SevenNet-l3i5 (machine-learned potential) predicts that Mg2GeSiAs4 [I-4, #82] (fixed Mg2SnSiAs4 cell) (remark: without LO-TO splitting) has a highest zone-center phonon of 327 cm⁻¹. SevenNet-0 (machine-learned potential) gives PbSe2 (lead diselenide) [Pa-3, #205] (ε_biax = -1.2% in the (111) plane) an energy relative to the unstrained cell of 0.524 meV/atom and a mean in-plane stress, positive in tension of -0.207 GPa. optB86b-vdW gives In2GaTe3 [P-3m1, #164] ((0001) biaxial strain, ε_∥ = +2%, ε_⊥ = 0) a density of states within about 0.2 eV of the Fermi level of 0.413 states/eV per atom. r2SCAN+rVV10 gives BaAu2In [R-3m, #166] a volume of 27.2 Å³ per atom. rev-vdW-DF2 gives ZrIrPdAl [F-43m] a density of states within about 0.2 eV of the Fermi level of 0.565 states/eV per atom and a mean Fermi velocity of 4.447 10⁵ m/s. DFT (PBEsol) gives AgAlSTe [Cc, #9] (remark: doubtful) a mean electronic relative permittivity of 7.786 and a long-wavelength refractive index (mean over directions) of 2.790. GFN1-xTB (tight binding) gives GeSi5N8 [F-43m, #216] (-0.8% strain applied along the [111] axis) an energy relative to the unstrained cell of 0.836 meV/atom and a uniaxial stress, positive in tension of -3.650 GPa. r2SCAN meta-GGA predicts that Sn3Ge3Pb2 [R3m, #160] has a lowest optical phonon at the zone centre (negative if imaginary) of 27.01 cm⁻¹. HSE12s predicts that Ge5SiN8 [F-43m, #216] has a calculated band gap of 3.44 eV. OFR2 predicts that NbAuAl [I4mm, #107] has a density of states within about 0.2 eV of the Fermi level of 0.578 states/eV per atom, a mean Fermi velocity of 3.716 10⁵ m/s and an energy relative to the P63/mmc structure of -9.07 meV/atom. HSE06+D3(BJ) gives In2Ga2STe3 [P3m1] a volume of 29.1 Å³ per atom. r2SCAN meta-GGA gives Ta2Al3Si [Fmmm, #69] a density of 6.484 g/cm³, a mean distance to the nearest neighbour of 2.701 Å, a lattice constant a of 5.522 Å, a lattice constant b of 9.166 Å, a lattice constant c of 9.531 Å and a mean distance from the Si site to its 6 nearest neighbours of 2.704 Å. r2SCAN meta-GGA predicts that Rb2K2Sr3CaSb4 [Fmm2, #42] has a lowest optical phonon at the zone centre (negative if imaginary) of 32.87 cm⁻¹, a mean electronic relative permittivity of 5.416 and a long-wavelength refractive index (mean over directions) of 2.327. WC predicts that Lu3InO4F4 [P1, #1] (remark: doubtful: it includes the strain energy of another functional's geometry) has an energy of mixing from InOF and LuOF in the P21/c structure of 12.80 meV/atom. DFT-LDA gives MoTa3 [Immm] (at 8 GPa) a volume of 16.1 Å³ per atom. DFT-LDA gives ZrS3 (zirconium trisulphide) [P21/m, #11] (ε_biax = -1.2% in the (001) plane) an energy relative to the unstrained cell of 2.847 meV/atom and a mean in-plane stress, positive in tension of -2.003 GPa. HSE06 hybrid DFT predicts that Au2Zn3 [P-3m1, #164] has a formation energy of -0.22 eV per atom. PET-OMat-S (machine-learned potential) gives ZnHg2Te3 [I212121] (remark: doubtful: the cell and its end members may not have kept one structure) an energy of mixing from ZnTe and HgTe in the P6422 structure of 9.955 meV/atom. v2-sregTM predicts that LaScNiCu [Amm2] has a density of states within about 0.2 eV of the Fermi level of 0.855 states/eV per atom. HSE06 hybrid DFT gives Nb4Cu3 [P6/mmm, #191] (remark: without LO-TO splitting) a highest zone-center phonon of 282 cm⁻¹. r2SCAN meta-GGA gives CuAu4Sn [C2/m, #12] (remark: doubtful: the cells may differ in a second way, such as a distortion that only some of them made, so their differences needn't come from the stated change) a highest zone-centre vibration of the computed cell of 157.8 cm⁻¹. DD-PBE0 gives wurtzite aluminium antimonide (ε_biax = -2.25% in the (0001) plane) a calculated band gap of 1.34 eV. In experiments on unstrained AlSb (F-43m), the band gap is 1.6 eV. r2SCAN meta-GGA gives Sr4Zr3PbO12 [P-1, #2] a mean distance from Pb to its 6 nearest neighbours of 2.160 Å. DFT (PBEsol) gives Gd3ZrO [P-4m2] (-1.5% uniaxial strain along [001]) a calculated band gap of 0.00 eV. rVV10 gives Zr3S2Se4 [P-3m1] (+2% biaxial strain in the (0001) plane) an energy relative to the unstrained cell of 7.862 meV/atom and a mean in-plane stress, positive in tension of 2.481 GPa. DFT (PBEsol) predicts that Sc2GaAl [Pmma, #51] has an elastic Debye temperature of 390.2 K. MS2 gives Sc3PdGa2 [P4/mmm] (remark: doubtful: it includes the strain energy of another functional's geometry) a formation energy of -0.74 eV per atom. r2SCAN meta-GGA gives TiGeO4 [Pmn21, #31] (remark: doubtful: two programs disagree under PBEsol) a mean lattice thermal conductivity at 300 K of 12.73 W/(m K) and a mean lattice thermal conductivity at 300 K with a single isotope of each element of 12.88 W/(m K). DFT-LDA gives Al2BAs3 [P3m1] (at 4.5 GPa) a calculated band gap of 0.59 eV. DFT-LDA predicts that MoVSi [P4/nmm] (remark: doubtful: it includes the strain energy of another functional's geometry) has a formation energy of -0.42 eV per atom. r2SCAN meta-GGA predicts that Ga2Al5P4Sb3 [R3m, #160] (remark: without LO-TO splitting) has a highest zone-center phonon of 449 cm⁻¹. HSE06 hybrid DFT gives ZnO [P3m1] (remark: without LO-TO splitting) a highest zone-center phonon of 571 cm⁻¹. Experiment gives ZnO (P63mc) a highest zone-centre phonon of 552 cm⁻¹ (the silent B1 mode, at 10 K, by inelastic neutron scattering, on a single crystal).